First-principles data

compound; space group; functional; volume [Å³/atom]; experiment
potassium metagallate (KGaO2); I-42d, no. 122; DFT-PBEsol; 15.0; KGaO2 (Pbca): volume 15.07 Å³/atom (diffraction)